We ran TASK on rhombohedral alite (tricalcium silicate) and found that its calculated band gap is 5.56 eV.
We ran DFT-HSE06 on intermetallic ZrNbZn6 (P4/mmm, no. 123) and found that its calculated band gap is 0.00 eV.
We ran DFT-r2SCAN on Cd3 Mg3 Se5 Te1 (P3m1, no. 156) and found that its calculated band gap is 1.42 eV.
We ran DFT-r2SCAN on intermetallic WMo5 (P-3m1, no. 164) and found that its calculated band gap is 0.00 eV.
We ran M06-SX on BSi2P (I-42d) (at 8 GPa) and found that its calculated band gap is 0.78 eV.
We ran DFT-PBEsol on titanium zinc cobalt nitride (Ti4ZnCoN2) (Amm2, no. 38) (under biaxial strain of +1.2% in the (010) plane) and found that its calculated band gap is 0.00 eV.
When lutetium vanadium selenide (LuVSe4) (I41/a, no. 88) is calculated with DFT-HSE06, the calculated band gap is 0.78 eV.
When Cs2NiF5 (P4/mmm) (-3.6% uniaxial strain along [001]) is calculated with DFT-HSE06 (remark: doubtful: two programs disagree under PBEsol), the calculated band gap is 3.55 eV.
We ran HISS on NiAs-type niobium monosulfide (P63/mmc, no. 194) (under biaxial strain of +1.5% in the (10-10) plane) and found that its calculated band gap is 0.00 eV.
We ran optB88-vdW on intermetallic TiRuCu (I4mm, no. 107) and found that its calculated band gap is 0.00 eV.
We ran DFT-HSE06 on Ge1 Li2 Mg1 Se4 (I-4, no. 82) and found that its calculated band gap is 3.09 eV.
When indium gallium arsenide (In3GaAs4) (P-4m2, no. 115) (at the lattice parameters of In3GaSb4) is calculated with DFT-HSE06, the calculated band gap is 0.00 eV. In the lab, unstrained In3GaAs4 (alloy, F-43m) shows a band gap of 0.57 eV (13 K, photoluminescence).
When Na2BrCl (P4/mmm) (1 + 1 superlattice) is calculated with DFT-HSE06, the calculated band gap is 5.83 eV.
We ran HISS on intermetallic RuRhGa2 (Fm-3m, no. 225) and found that its calculated band gap is 0.00 eV.
When lanthanum palladium silicide (LaPdSi) (I41md, no. 109) (uniaxial strain ∥ [110]: +1.5%) is calculated with DFT-HSE06, the calculated band gap is 0.00 eV.
We ran DFT-HSE06 on Ag2 B2 S2 Se1 Te1 (C2, no. 5) (under biaxial strain of +3.6% in the (001) plane) and found that its calculated band gap is 2.12 eV.
We ran DFT-PBEsol on Ge1 P8 Si5 (Cc, no. 9) and found that its calculated band gap is 0.51 eV.
We ran DFT-HSE06 on intermetallic TaRh2 (Cmcm, no. 63) and found that its calculated band gap is 0.00 eV.
We ran DFT-PBEsol on rubidium thallium iodide (Rb2TlI3) (Immm, no. 71) (under biaxial strain of +0.75% in the (001) plane) and found that its calculated band gap is 3.23 eV.
We ran DFT-HSE06 on silver mercury gallium sulfide (AgHg2GaS4) (I-42m, no. 121) (under biaxial strain of +2% in the (001) plane) and found that its calculated band gap is 1.16 eV.
When Li2 Na2 Se1 Te1 (P4mm, no. 99) is calculated with DFT-PBEsol, the calculated band gap is 1.25 eV.
We ran HISS+SOC on TaN (P-62m) (-0.8% biaxial strain in the (0001) plane) and found that its calculated band gap is 0.00 eV. Measurements on unstrained TaN (ε, hexagonal, P-62m) find a band gap of 0 eV (a metal, no gap).
When tungsten tin oxide (WSnO4) (Pnna, no. 52) (+2.25% (100) biaxial strain, out-of-plane dimension fixed) is calculated with DD-RSH-CAM (remark: doubtful: the cell may not be fully relaxed), the calculated band gap is 3.04 eV. Experimentally, unstrained WSnO4 (α, Pnna) has a band gap of 1.7 eV (approximate).
We ran DFT-HSE06 on intermetallic BaIrNiCu (R3m, no. 160) (under biaxial strain of +1.6% in the (0001) plane) and found that its calculated band gap is 0.00 eV.
When TiGeN2O (Cc) is calculated with r2SCAN+D3(BJ), the calculated band gap is 2.97 eV.
We ran DFT-HSE06 on vanadium hafnium niobium carbide (VHfNbC3) (P-3m1, no. 164) and found that its calculated band gap is 0.00 eV.
When indium gallium nitride (InGa3N4) (Amm2, no. 38) is calculated with DD-r2SCANH, the calculated band gap is 2.04 eV. When InGa3N4 (alloy, P63mc) is measured, the band gap is 2.55 eV (film, 105 nm, 295 K, optical transmission).
When As2 B3 Sb1 (Imm2, no. 44) is calculated with DSH+SOC, the calculated band gap is 1.35 eV.
We ran DD-PBE0 on F1 H3 K2 Mg1 (Immm, no. 71) (under biaxial strain of +1% in the (001) plane) and found that its calculated band gap is 6.34 eV.
When SrCaLaTaO6 (Cm) is calculated with DFT-HSE06, the calculated band gap is 5.15 eV.
When Al1 As3 B1 Ga1 (P3m1, no. 156) (pressure: 2.5 GPa) is calculated with DFT-HSE06, the calculated band gap is 1.14 eV.
We ran DFT-HSE06 on hafnium tungsten titanium silicide (HfW2TiSi4) (Pm, no. 6) and found that its calculated band gap is 0.00 eV.